First-principles data

Calculations on Li$_{4}$In$_{3}$GaSe$_{8}$ (space group R3m) with DFT (PBE) yield a ΔH$_{mix}$ relative to LiInSe$_{2}$ (R3m) and LiGaSe$_{2}$ (R3m) of 0.533 meV atom⁻¹.

Calculations on ordered Sn$_{0.5}$Si$_{0.5}$O$_{2}$ (space group P2$_{1}$) with DFT (PBEsol) yield an a-axis lattice constant of 5.329 Å, a unit-cell edge length b of 4.237 Å and a cell parameter along the c axis of 7.807 Å.

Calculations on NaLiSrGeS$_{4}$ (space group I-4) with DFT-LDA (remark: doubtful: the cell and its end members may not have kept one structure) yield a ΔH$_{mix}$ relative to Li$_{2}$SrGeS$_{4}$ (I-42m) and Na$_{2}$SrGeS$_{4}$ (I-42m) of -7.094 meV atom⁻¹.

With PET-MAD-S 1.6 (machine-learned potential), we obtain for cubic CdF$_{2}$ a mean atomic volume of 13.0 Å³ per atom. In the lab, it shows a volume of 13.03 Å³/atom (diffraction).

Calculations on GaSb with PBEsol+D3 yield a polycrystalline P-wave velocity of 4.124 km s⁻¹, an aggregate shear-wave velocity V$_{S}$ of 2.385 km s⁻¹ and a θ$_{D}$^el of 258.0 K. In experiments on it, the longitudinal speed of sound is 4.26 km/s (298 K), the transverse speed of sound is 2.52 km/s and the Debye temperature is 265 K (bulk value).

Calculations on a neutral Y-on-Ta antisite in M'-YTaO4 (space group P2/c) (24-atom cell, from the pure elements) with r2SCAN meta-GGA yield a formation enthalpy of 4.19 eV.

Calculations on tellurium at the iodine position (Te$_\text{I}$) in rock salt RbI (sublattice concentration 1/16) with DFT (PBE) yield an a-axis lattice constant of 7.491 Å, a mean dopant–neighbour distance over the 6 closest atoms of 3.771 Å and a change in average atomic volume of 0.244 %.

With HSE06@PBE, we obtain for GaAlO$_{3}$ (space group R3c) a calculated E$_{g}$ (direct) of 5.763 eV. Measurements on GaAlO3 (alloy, R-3c) find a band gap of 6.45 eV (film, XPS energy-loss onset).

With DFT (PBE), we obtain for a 2D form of Ta$_{2}$Sn$_{2}$Se$_{3}$S$_{5}$ a calculated E$_{gap}$ of 0.00 eV.

Calculations on HfZrSe3Te (space group P3m1) with vdW-DF-C09 yield a DOS within ~0.4 eV of E$_{F}$ of 0.187 states/eV per atom.

With DFT (PBEsol), we obtain for a 2D form of ZrTaSnSe$_{6}$ (remark: doubtful: it includes the strain energy of another functional's geometry) a ΔE$_{f}$ of -0.77 eV/atom.

Calculations on Mn substituting for V in TiVGe4 (space group F222) (1 in 6) with MACE-MPA-0 (machine-learned potential) yield a substitutional energy of 1.02 eV.

Calculations on the L12 Pd$_{3}$Au(111) surface (slab thickness = 4.5 Å) with DFT (PBE) yield a DOS within ~0.2 eV of E$_{F}$ of 1.605 states/eV per atom.

Calculations on LiBaH$_{3}$ (space group Pm-3m) with DFT (PBEsol) yield an a-axis lattice constant of 3.951 Å. When it is measured, a = 4.023 Å (cubic inverse perovskite, powder, diffraction).

Calculations on YNiC$_{2}$ (space group Amm2) with r2SCAN meta-GGA yield a mean atomic volume of 12.1 Å³ per atom.

Calculations on Li$_{2}$TaNbO$_{6}$ (space group R3) with WC yield a mean atomic volume of 10.6 Å³ per atom.

With DFT (PBEsol), we obtain for rock salt ZrC a DOS within ~0.4 eV of E$_{F}$ of 0.159 states/eV per atom, a Hill shear modulus of 170.8 GPa, a modulus of elasticity (Hill average) of 413.4 GPa, an elastic tensor component C$_{11}$ of 497.5 GPa, an elastic tensor component C$_{12}$ of 107.4 GPa and an elastic tensor component C$_{44}$ of 156.3 GPa. As measured, it has a shear modulus of 172 GPa (single crystal, 298 K, carbon-deficient, C/Zr 0.94-0.89), a Young's modulus of 407 GPa (cubic, 293 K, polycrystal average from single-crystal data), a C11 of 472 GPa (rock salt, single crystal), a C12 of 99 GPa (rock salt, single crystal) and a C44 of 159.3 GPa (cubic, single crystal, 298 K).

Calculations on MgCd$_{4}$ZnSeS$_{5}$ (space group Pm) with BLYP (remark: doubtful: it includes the strain energy of another functional's geometry) yield a ΔH$_{mix}$ relative to MgCd$_{4}$ZnSe$_{6}$ (Pm) and MgCd$_{4}$ZnS$_{6}$ (Pm) of 6.683 meV atom⁻¹.

Calculations on the RuRh$_{2}$CoAl$_{4}$(110) surface (space group P4mm) (slab thickness = 6.2 Å) with PET-OMat-S (machine-learned potential) yield a surface energy γ of 1.97 J m⁻².

With DFT (PBEsol), we obtain for the elpasolite-type Cs$_{2}$AgInF$_{6}$(110) surface (slab thickness = 12.7 Å) an average distance from each atom to its closest neighbor of 2.298 Å, a distance between the top and bottom atomic planes of the slab of 12.06 Å and a minimum interatomic distance of 2.014 Å.

With DFT-LDA, we obtain for HfZrSeS5 (space group Pm) a hole conductivity effective mass (directional harmonic mean) of 0.593 m_e.

Calculations on titanium at the hafnium position (Ti$_\text{Hf}$) in ordered Hf$_{0.5}$Zr$_{0.5}$C (space group R-3m) (sublattice concentration 1/7) with DFT (PBE) yield an a-axis lattice constant of 3.296 Å, a cell parameter along the c axis of 16.14 Å, a mean dopant–neighbour distance over the 6 closest atoms of 2.281 Å and a change in average atomic volume of -1.180 %.

With DFT-LDA, we obtain for Hf3CN2 (space group P21/m) a DOS within ~0.4 eV of E$_{F}$ of 0.257 states/eV per atom.

With PBE0@PBE, we obtain for Ge$_{5}$Si (space group Imm2) a calculated E$_{gap}$ of 1.48 eV.